PET-OMat-S (machine-learned potential) predicts that Ba2CuCrF8 [Fmmm] (-1.5% (100) biaxial strain) has a total energy per atom referenced to zero strain of 2.342 meV/atom and an average in-plane stress (tensile positive) of -1.450 GPa.
revPBE+D3 gives beta-gallium nitride (+2.4% [001] uniaxial strain) a wavenumber of the lowest-lying optical phonon at the Brillouin zone centre (negative if imaginary) of 565.5 cm-1.
GGA-PBEsol gives Hf2Zr2CN2 [R3m] a V/N of 13.5 Å^3/atom.
r²SCAN predicts that Sn2GeSi3N8 [Pm] (+1.2% [001] uniaxial strain) has an electron effective mass m* of 0.34 mₑ.
GGA-PBE gives TiAlC2 [P4/mmm] an average DOS within approximately ±0.2 eV of the Fermi level of 0.524 states/eV per atom and a mean Fermi speed of 4.259 10⁵ m/s.
r²SCAN gives calcium fluoride [Fm-3m] (+2% (001) biaxial strain) a total energy per atom referenced to zero strain of 5.438 meV/atom and an average in-plane stress (tensile positive) of 3.626 GPa.
GW (G₀W₀@PBE) predicts that Li2ZrN2 [P-3m1] (+3% uniaxial strain along [11-20], other dimensions held) has a theoretical energy gap of 2.58 eV.
Measurements on Fe3Sn (P63/mmc) find a saturation moment per atom of 1.7 μB (single crystal, 2 K, SQUID magnetometry). GGA-PBEsol gives Fe3Sn [Pm-3m] a magnetic moment per atom of 1.63 Bohr magnetons per atom.
LDA gives SnSiC2 [P-6m2] (constrained to the GeSiC2 lattice) a theoretical smallest valence-to-conduction band gap at the same k-point of 0.952 eV.
GGA-PBEsol predicts that aluminum fluoride [Pm-3m] (+2% biaxial (001) strain at constant perpendicular cell length) has a total energy per atom referenced to zero strain of 9.626 meV/atom and an average in-plane stress (tensile positive) of 6.263 GPa.
GGA-PBE gives CdTiO3 [R-3] (on the lattice of MgTiO3) an average distance from each atom to its closest neighbor of 1.900 angstrom and an average nearest-neighbor distance at the 6-coordinate Cd site of 2.221 angstrom.
optB88-vdW predicts that FeCo3 [Pm-3m] has an average DOS within approximately ±0.2 eV of the Fermi level of 1.076 states/eV per atom, a spin polarization near the Fermi level of -64.42 % and a maximum local spin moment of 2.608 Bohr magnetons.
GW (G₀W₀@PBE) predicts that HfSnS4 [P-3m1] (+2.4% (0001) biaxial strain) has a theoretical energy gap of 1.81 eV.
rigid-ion Morse (force field) gives Si3GeO8 [R-3] (-1.5% biaxial strain in the (0001) plane) a V/N of 8.2 Å^3/atom.
GGA-PBEsol gives sudburyite (palladium antimonide) [P63/mmc] an ab-plane ρ × λ of 10.04 10⁻¹⁶ Ω m² and a bulk resistivity × MFP, c direction of 10.34 10⁻¹⁶ Ω m².
GGA-PBE gives nickel monoboride [Pm-3m] an average DOS within approximately ±0.2 eV of the Fermi level of 0.459 states/eV per atom, a mean Fermi speed of 5.877 10⁵ m/s, an isotropic shear modulus μ (Hill approximation) of 63.96 GPa, a Hill-averaged Young's modulus of 178.2 GPa, an elastic stiffness c11 of 338.6 GPa and an elastic stiffness c12 of 246.3 GPa.
GGA-PBE predicts that Li4AsF [R-3m] has a V/N of 13.6 Å^3/atom.
As measured, In (I4/mmm) has a volume of 25.49 Å³/atom (diffraction). r²SCAN gives bcc indium a V/N of 26.6 Å^3/atom.
When Au (Fm-3m) is measured, the volume is 16.88 Å³/atom (293 K, diffraction). LDA gives gold a V/N of 16.6 Å^3/atom.
GGA-PBE gives Li2GeWO6 [R-3] (+1.2% biaxial strain in the (10-10) plane) a V/N of 10.0 Å^3/atom.
LDA predicts that TaSSe [P63mc] (at p = 1 GPa) has an average DOS within approximately ±0.2 eV of the Fermi level of 0.828 states/eV per atom.
PW91 predicts that MnFeNi2 [Pmmm] has a V/N of 11.5 Å^3/atom.
r²SCAN gives Ti2HgC2 [P4mm] (+0.75% [110] uniaxial strain) a theoretical energy gap of 0.00 eV.
GGA-PBEsol predicts that Pb2CGe [Cm] has an average DOS within approximately ±0.2 eV of the Fermi level of 0.162 states/eV per atom.